DFT results

| Compound | Space group | System | Theory | V/N [Å³/atom] | expt. |
|---|---|---|---|---|---|
| tetragonal Zr4MoPd | P4/mmm | - | r2SCAN | 19.9 | - |
| tetragonal ZnAlBO4 | I-4 | (001) plane strained biaxially by -1.6% | PBEsol | 10.0 | - |
| orthorhombic V5Si | Cmmm | P = 4.5 GPa | PBEsol | 12.5 | - |
| LiYS2 | I41/amd | +0.8% biaxial strain in the (001) plane | r2SCAN | 20.8 | - |
| tetragonal Li2GaAlO4 | I-4 | - | PET-MAD-S 1.6 (machine-learned potential) | 10.4 | - |
| tetragonal Ti3Fe2Zn | P4/mmm | P = 7.5 GPa | HSE06 | 12.9 | - |
| rhombohedral ScIn2AlN4 | R-3m | (0001) plane strained biaxially by +2.4% | PET-OMat-S (machine-learned potential) | 12.0 | - |
| TiNb2Al9 | Fmmm | - | PET-MAD-S 1.6 (machine-learned potential) | 15.7 | - |
| monoclinic SrPb5Te6 | C2/m | (010) plane strained biaxially by +4.5% | PET-MAD-S 1.6 (machine-learned potential) | 37.5 | - |
| CsAuC2 | P4/mmm | - | rev-vdW-DF2 | 29.7 | - |
| TiNbC2 | P-6m2 | - | PET-OMAD-S (machine-learned potential) | 12.5 | - |
| orthorhombic K2Na2MgZn3P4 | Fmm2 | +2% uniaxial strain parallel to [100] | PBEsol+U | 21.0 | - |
| tetragonal ZrV2Ru3 | P4/mmm | - | PBEsol | 14.5 | - |
| tetragonal Rh5Ni | P4/mmm | - | SevenNet-l3i5 (machine-learned potential) | 13.8 | - |
| Mg4S2SeTe | R3m | - | vdW-DF3-opt2 | 26.1 | - |
| orthorhombic InSbSe3 | Cmc2_1 | -1.5% uniaxial strain parallel to [100] | rVV10 | 27.9 | - |
| orthorhombic lanthanum indate | Pnma | -1.5% uniaxial strain parallel to [100] | r2SCAN0 | 13.8 | unstrained LaInO3 (Pnma): volume = 13.97 Å³/atom (295 K, diffraction) |
| tetragonal Li2BaSnO4 | I-42m | - | SevenNet-l3i5 (machine-learned potential) | 14.6 | - |
| monoclinic In3Al3P5Sb | Cm | - | HISS | 24.0 | - |
| Mo2RuIr5Al4 | I4/mmm | -1.6% uniaxial strain along [100] | HSE06 | 13.5 | - |
| rhombohedral Na2SnTeO6 | R3 | - | r2SCAN | 13.0 | Na2SnTeO6 (P21/c): volume = 11.35 Å³/atom (diffraction) |
| rhombohedral Ca2Ag3Au | R-3m | - | r2SCAN+rVV10 | 21.4 | - |
| rhombohedral LiNi | R-3m | - | PBEsol | 12.4 | - |
| rhombohedral TiTa4 | R-3m | - | r2SCAN+SOC | 17.8 | - |